compound & space group & case & experimental value & method & enthalpy of formation [eV/atom] \\
\hline
Ba$_3$Y$_2$P$_4$ (barium yttrium phosphide) & Cmcm & - & - & r2SCAN & -1.4 \\
GaNbO3 & P21/c & - & - & r2SCAN & -2.3 \\
Cr$_2$WSe$_5$ (chromium tungsten selenide) & P$\bar{3}$ & - & - & r2SCAN+rVV10 & -0.7 \\
Ir$_2$SiO$_7$ & P2 & - & - & r2SCAN+rVV10 & -1.4 \\
NbOF & P2$_1$/c & - & - & r2SCAN & -2.7 \\
β-AuTi$_3$ & - & - & - & r2SCAN & -0.4 \\
intermetallic La$_3$Ru$_7$ & P6$_3$/mcm & - & - & r2SCAN & 0.1 \\
In$_2$W$_2$N$_3$ (indium tungsten nitride) & P6$_3$/mmc & spin polarisation off & - & r2SCAN & -0.3 \\
ZrS3 & P21/m & - & formation enthalpy -619.8 kJ/mol (powder, assessed value from Chemical Thermodynamics of Zirconium) & r2SCAN+rVV10 & -1.4 \\
Cu$_4$SiO$_6$ & I$\bar{4}$2d & - & - & r2SCAN+U & -1.4 \\
intermetallic LaNbSn$_2$ & Amm2 & - & - & r2SCAN & -0.5 \\
AlBO2 & Pmmn & - & - & HSE06 & -2.2 \\